Computed values

[DFT-PBE] In6AlSb7 [R3]: density = 5.244 g/cm^3, mean NN distance = 2.808 Å, length of lattice vector a = 12.29 Å, length of lattice vector c = 11.38 Å, mean distance between the indium site and the 4 closest atoms = 2.869 Å
[DFT-PBEsol] HfZr2S6 [Immm]: density = 5.205 g/cm^3, mean NN distance = 2.661 Å, length of lattice vector a = 4.377 Å, unit-cell edge length b = 6.174 Å, length of lattice vector c = 13.06 Å, mean distance between the sulfur site and the 4 closest atoms = 2.674 Å
[DFT-PBE] Ca3SiSe [P3m1]: density = 2.599 g/cm^3, mean NN distance = 2.968 Å, length of lattice vector a = 4.712 Å, length of lattice vector c = 7.552 Å, mean distance between the calcium site and the 10 closest atoms = 3.306 Å
[DFT-PBEsol] Cd5S3Se2 [R3m]: density = 5.186 g/cm^3, mean NN distance = 2.547 Å, length of lattice vector a = 4.196 Å, length of lattice vector c = 51.42 Å, mean distance between the cadmium site and the 4 closest atoms = 2.571 Å
[DFT-PBE] BC8 germanium: density = 5.477 g/cm^3, mean NN distance = 2.481 Å, length of lattice vector a = 7.063 Å, shortest Ge nearest-neighbor distance = 2.481 Å; vs measured: density = 5846 kg/m³ (δ, cubic, metastable, decompressed from high pressure), a = 6.932 Å
[rev-vdW-DF2] HfSi3C2Ge2 [P3m1]: density = 5.801 g/cm^3, mean NN distance = 2.081 Å, length of lattice vector a = 3.166 Å, length of lattice vector c = 14.25 Å, mean radius of the first coordination shell around the hafnium site = 2.362 Å
[DFT (LDA)] GaAl2P3 [P3m1]: density = 3.011 g/cm^3, mean NN distance = 2.345 Å, length of lattice vector a = 3.833 Å, length of lattice vector c = 9.388 Å, mean distance between the gallium site and the 4 closest atoms = 2.344 Å
[PBE+D3(BJ)] AlB7P8 [Imm2]: density = 2.227 g/cm^3, mean NN distance = 1.882 Å, length of lattice vector a = 3.273 Å, unit-cell edge length b = 27.71 Å, length of lattice vector c = 5.764 Å, mean radius of the first coordination shell around the phosphorus site = 1.886 Å
[DFT-PBEsol] lanthanum orthotantalate [P21]: density = 8.529 g/cm^3, mean NN distance = 2.057 Å, length of lattice vector a = 5.265 Å, unit-cell edge length b = 5.210 Å, length of lattice vector c = 5.465 Å, β angle of the conventional unit cell = 94.32 degrees
[DFT-PBE] Heusler LaAg2In, +2.25% biaxial strain in the (110) plane: density = 8.017 g/cm^3, mean NN distance = 3.095 Å, shortest center-to-vertex distance in the La coordination polyhedron = 3.154 Å, largest La–ligand distance in the first coordination shell = 3.172 Å, lattice strain Δd/d_0 of the (110) planes = -2.368 %
[DFT-r2SCAN] PtAg2 [Fm-3m]: density = 11.39 g/cm^3, mean NN distance = 2.689 Å, length of lattice vector a = 6.211 Å, mean distance between the silver site and the 4 closest atoms = 2.689 Å
[DFT-PBEsol] FeZnB8 [C2/m]: density = 4.379 g/cm^3, mean NN distance = 1.772 Å, length of lattice vector a = 7.057 Å, unit-cell edge length b = 3.029 Å, length of lattice vector c = 7.402 Å, β angle of the conventional unit cell = 95.25 degrees
[DFT-PBE] cadmium metasilicate [R-3], at 2 GPa: density = 5.908 g/cm^3, mean NN distance = 1.879 Å, shortest Cd nearest-neighbor distance = 2.186 Å; vs measured: CdSiO3 (orthorhombic) at ambient pressure: density = 4.93 g/cm³ (298 K)
[rev-vdW-DF2] 6H-carborundum, started as P63mc (form 1): density = 3.187 g/cm^3, mean NN distance = 1.892 Å, length of lattice vector a = 3.090 Å, length of lattice vector c = 15.16 Å, shortest Si nearest-neighbor distance = 1.891 Å; vs measured: density = 3.2 g/cm³ (α (6H)), a = 3.081, c = 15.117 Å (6H)
[DFT-PBEsol] cubic Laves phase lanthanum dialuminide [Fd-3m]: density = 4.892 g/cm^3, mean NN distance = 3.014 Å, length of lattice vector a = 8.061 Å, mean distance between the lanthanum site and the 16 closest atoms = 3.379 Å; vs measured: density = 4.74 g/cm³ (X-ray density), a = 8.13 Å (MgCu2 type)
[DFT-PBE] B82 Ni2In: density = 9.075 g/cm^3, mean NN distance = 2.539 Å, length of lattice vector a = 4.319 Å, length of lattice vector c = 5.259 Å, mean radius of the first coordination shell around the nickel site = 2.750 Å; vs measured: a = 4.18, c = 5.13 Å (B82)
[DFT-PBE] MnGa4 [Im-3m], -1% uniaxial strain along [110]: density = 6.294 g/cm^3, mean NN distance = 2.426 Å, shortest center-to-vertex distance in the Ga coordination polyhedron = 2.418 Å, largest Ga–ligand distance in the first coordination shell = 2.437 Å, ⟨ε_⊥⟩ = 0.233 %
[DFT-PBEsol] RuNi2Cu2 [I4/mmm]: density = 10.04 g/cm^3, mean NN distance = 2.466 Å, length of lattice vector a = 2.503 Å, length of lattice vector c = 18.25 Å, mean distance between the ruthenium site and the 12 closest atoms = 2.598 Å
[DFT-r2SCAN] NbCu5 [P6322]: density = 8.926 g/cm^3, mean NN distance = 2.564 Å, length of lattice vector a = 4.519 Å, length of lattice vector c = 8.638 Å, mean distance between the niobium site and the 12 closest atoms = 2.629 Å
[DFT-PBE] VCo2Si6 [P-3m1]: density = 4.548 g/cm^3, mean NN distance = 2.319 Å, length of lattice vector a = 3.651 Å, length of lattice vector c = 10.67 Å, mean distance between the vanadium site and the 8 closest atoms = 2.592 Å
[DFT-PBEsol] CoFePd3Ni3 [P-4m2]: density = 10.35 g/cm^3, mean NN distance = 2.552 Å, length of lattice vector a = 3.643 Å, length of lattice vector c = 7.376 Å, mean distance between the cobalt site and the 12 closest atoms = 2.620 Å
[DFT-r2SCAN] tribarium tungstate [R-3]: density = 6.207 g/cm^3, mean NN distance = 2.152 Å, length of lattice vector a = 10.32 Å, length of lattice vector c = 12.04 Å, mean distance between the barium site and the 6 closest atoms = 2.668 Å
[rev-vdW-DF2] ZrSSe [P3m1]: density = 4.709 g/cm^3, mean NN distance = 2.608 Å, length of lattice vector a = 3.709 Å, length of lattice vector c = 5.986 Å, mean distance between the zirconium site and the 6 closest atoms = 2.631 Å
[DFT-PBEsol] YAgSb2 [P4/nmm]: density = 7.784 g/cm^3, mean NN distance = 2.963 Å, length of lattice vector a = 4.272 Å, length of lattice vector c = 10.29 Å, mean distance between the yttrium site and the 12 closest atoms = 3.273 Å; vs measured: a = 4.276, c = 10.48 Å (polycrystal, quoted from Sologub et al.)